KNa2Cl3 [Immm], +3% [100] uniaxial strain by DFT-LDA → strain energy 2.011 meV atom⁻¹, axial stress under uniaxial loading (tensile positive) 0.934 GPa
Mg2CdZnS4 [P4mm] by RPBE+D3+U → volume 18.1 A^3/atom
NbMo [Cmm2] by r²SCAN → a 3.213 Å, unit-cell edge length b 4.593 Å, cell parameter along the c axis 13.58 Å, crystallographic density Dx 9.385 g/cm^3, average nearest-neighbor distance ⟨dNN⟩ 2.738 Å, shortest interatomic distance involving Mo 2.682 Å
YSc2AlN4 [Pm] by GGA-PBE → computed smallest direct gap 2.067 eV
2H-SiC [P63mc], started as wurtzite by DFT-LDA → ΔEf -0.26 eV/atom; vs experiment: SiC (phase not stated): formation enthalpy -15 kcal/mol (298 K)
ordered Hf0.5Ti0.5N [P4/mmm], (100) biaxial strain, ε = -0.5% by WC → electronic density of states near the Fermi level (within about 0.2 eV) 0.389 states/eV per atom, Fermi-surface average of vF 7.722 10⁵ m/s
FeSbI [Pmn2_1] by SevenNet-0 (machine-learned potential) (remark: doubtful: it relaxed to a cell whose proportions differ from the given one's by over 8%) → bulk elastic modulus 56 GPa
NaYIr5Ag5 [Cmm2] by GGA-PBEsol → electronic density of states near the Fermi level (within about 0.4 eV) 0.639 states/eV per atom
Hg2PCl [R3m] by revPBE+D3(BJ) → ΔEf -0.06 eV/atom
Sn2CSi [R3m] by GGA-PBE → electronic density of states near the Fermi level (within about 0.2 eV) 0.206 states/eV per atom, Fermi-surface average of vF 3.783 10⁵ m/s
MgZn2N2 [P-3m1] by GGA-PBE → lowest Γ-point phonon frequency excluding acoustic modes (imaginary reported as negative) 136.4 cm⁻¹
tantalum arsenide [I4_1md] by rev-vdW-DF2 → volume 17.5 A^3/atom
Ta2ZrMoC2 [P3m1] by GGA-PBEsol → volume 13.9 A^3/atom
TaSiC2 [P3m1] by DFT-LDA → electronic density of states near the Fermi level (within about 0.2 eV) 0.297 states/eV per atom
Zn7S2Se5 [R3m] by GGA-PBE → a 3.998 Å, cell parameter along the c axis 68.58 Å, crystallographic density Dx 4.810 g/cm^3, average nearest-neighbor distance ⟨dNN⟩ 2.431 Å, shortest Zn–neighbor distance in the first coordination shell 2.358 Å, longest Zn–X distance (X = first-shell neighbor) 2.486 Å
WAs [I4_1md] by GGA-PBE → electronic density of states near the Fermi level (within about 0.2 eV) 0.624 states/eV per atom, Fermi-surface average of vF 4.115 10⁵ m/s, isotropic shear modulus μ (Hill approximation) 79.68 GPa, Young's modulus (Voigt–Reuss–Hill average) 211.3 GPa, elastic stiffness c11 308.2 GPa, elastic stiffness c12 176.5 GPa
Si6C5Ge [Cm], +1.6% [001] uniaxial strain by GGA-PBE → electronic density of states near the Fermi level (within about 0.4 eV) 0.088 states/eV per atom
PbSrZrSnO6 [P4/mmm], P = 7.5 GPa by GGA-PBEsol → volume 13.3 A^3/atom
TiO2(B) [C2/m], +1.6% biaxial strain in the (001) plane by Buckingham (force field) → strain energy 6.928 meV atom⁻¹, average in-plane normal stress (+ tensile, − compressive) 5.612 GPa
Ce3ZrO8 [C2/m], P = 5 GPa by GGA-PBEsol → volume 12.2 A^3/atom
α-tantalum hemicarbide, (0001) biaxial strain, ε = +1% by GGA-PBE → volume 14.2 A^3/atom; vs experiment: unstrained Ta2C (P-3m1): volume 13.77 Å³/atom (293 K, diffraction)
Li6NBr3 [Fm-3m] by AM05 → computed band gap 2.32 eV
FePt2Ni9 [P4/mmm] by LDA (VWN) → net magnetic moment μ 0.74 μB per atom
ThPt2Si2 [P4/nmm], (001) biaxial strain, ε = -2% by r²SCAN → lowest Γ-point phonon frequency excluding acoustic modes (imaginary reported as negative) 69.52 cm⁻¹